We ran DFT-LDA on Al7P2As5 (space group No. 160) and found that its hole effective mass (harmonic mean over directions) is 0.280 m₀.
We ran HSE06+D3(BJ) on Mg2CdHg3O6 (space group R3) and found that its computed energy gap is 0.73 eV.
We ran AM05 on SrLi4CTe (space group No. 160) and found that its heat of formation is -0.20 eV per atom.
When Sr3Ru2SnO9 (space group P4/mmm) (+1% biaxial strain in the (110) plane) is calculated with DFT (PBE), the unit cell dimension a is 4.024 Å, the lattice parameter c is 12.20 Å, the mass per unit volume is 6.119 g/cm^3, the average nearest-neighbor distance ⟨d_NN⟩ is 2.164 Å, the minimum distance from Ru to its nearest neighbors is 1.974 Å and the distance from Ru to its farthest first-shell neighbor is 2.012 Å.
We ran PET-OMat-S (machine-learned potential) on D03 Fe3Ga (remark: without LO-TO splitting) and found that its highest Γ-point phonon frequency is 267 1/cm.
When Hf2NP (space group No. 166) is calculated with RPBE, the electronic density of states near the Fermi level (within about 0.2 eV) is 0.226 states/eV per atom and the mean Fermi velocity ⟨v_F⟩ is 4.131 10⁵ m/s.
We ran r2SCAN meta-GGA on ε-TaN (space group No. 189) (biaxially strained by -3% in the (0001) plane) (remark: doubtful) and found that its electronic density of states near the Fermi level (within about 0.2 eV) is 0.079 states/eV per atom.
We ran DFT (PBEsol) on InTe (space group No. 225) (1 GPa) and found that its cell volume per atom is 28.4 Å^3/atom. Measurements on InTe (Fm-3m) at ambient pressure find a volume of 29.22 Å³/atom (diffraction).
We ran DFT (PBE) on CuAu-ordered Ga2AsP (space group P-4m2) (remark: without LO-TO splitting) and found that its highest Γ-point phonon frequency is 331 1/cm.
We ran DFT (PBE) on ReMn2Sn (space group Fm-3m) (remark: doubtful) and found that its cell volume per atom is 13.9 Å^3/atom.
When MgZn2O3 (space group No. 146) (5 GPa) is calculated with DFT (PBEsol), the lowest zone-center optical phonon frequency (negative if imaginary) is 100.4 1/cm, the mean clamped-ion dielectric constant is 4.069 and the mean long-wavelength refractive index is 2.017.
We ran r2SCAN+D3(BJ) on an isolated sheet of CaCl2 (uniaxial strain of +1.5% in the sheet plane, transverse to the shortest primitive vector) and found that its conduction band minimum below the vacuum level is 2.12 eV.
We ran SCAN on InGa2PAs2 (space group No. 44) and found that its hole effective mass (harmonic mean over directions) is 0.126 m₀.
We ran DFT (PBEsol) on Li2InSn (space group No. 225) (fixed Li2InPb cell) and found that its average nearest-neighbor distance ⟨d_NN⟩ is 2.965 Å and its average Sn-site bond length (8 nearest neighbors) is 2.965 Å.
When TiNbO4 (space group No. 119) (biaxially strained by +0.8% in the (001) plane) is calculated with DFT (PBE), the ε_zz (z normal to the (001) plane) is -1.335 %.
When Na2SnMoO6 (space group No. 148) is calculated with r2SCAN meta-GGA (remark: doubtful: it includes the strain energy of another functional's geometry), the heat of formation is -2.02 eV per atom.
We ran DFT (PBE) on IrNiGeSi (space group No. 31) (shear strain of +3% between the [010] and [001] directions) and found that its electronic density of states near the Fermi level (within about 0.2 eV) is 0.186 states/eV per atom.
When HfTi4N5 (space group No. 166) is calculated with DFT (PBEsol), the unit cell dimension a is 3.025 Å, the lattice parameter c is 36.85 Å, the mass per unit volume is 7.505 g/cm^3, the average nearest-neighbor distance ⟨d_NN⟩ is 2.127 Å, the minimum distance from Ti to its nearest neighbors is 2.113 Å and the distance from Ti to its farthest first-shell neighbor is 2.134 Å.
When Co3Pd (space group No. 12) is calculated with MACE-MPA-0 (machine-learned potential) (remark: without LO-TO splitting), the highest Γ-point phonon frequency is 236 1/cm.
We ran r2SCAN meta-GGA on MoN (space group No. 216) and found that its heat of formation is -0.12 eV per atom. Experiment gives MoN (phase not stated) a formation enthalpy of -70 kJ/mol.
When NiAs-type CrTe (space group P63/mmc) (+2% uniaxial strain along [11-20]) is calculated with DFT (PBEsol), the electronic density of states near the Fermi level (within about 0.2 eV) is 0.720 states/eV per atom, the mean Fermi velocity ⟨v_F⟩ is 3.766 10⁵ m/s, the spin polarization near E_F is 44.23 %, the max. atomic spin moment m_s is 3.190 Bohr magnetons, the E_strained − E_unstrained is 2.078 meV/atom and the σ (uniaxial, tension positive) is 1.547 GPa. Experiment gives unstrained CrTe (NiAs type, P63/mmc) an ordered moment of 2.45 μB (for Cr).
When Ga7AlN8 (space group P3m1) (-2% biaxial strain in the (0001) plane) is calculated with MACE-MPA-0 (machine-learned potential), the cell volume per atom is 11.2 Å^3/atom.
We ran DFT (PBEsol) on GeSi5 (space group I-4m2) (remark: without LO-TO splitting) and found that its highest Γ-point phonon frequency is 495 1/cm.
When Sc5InN6 (space group P2/m) is calculated with DFT (PBE), the cell volume per atom is 11.8 Å^3/atom.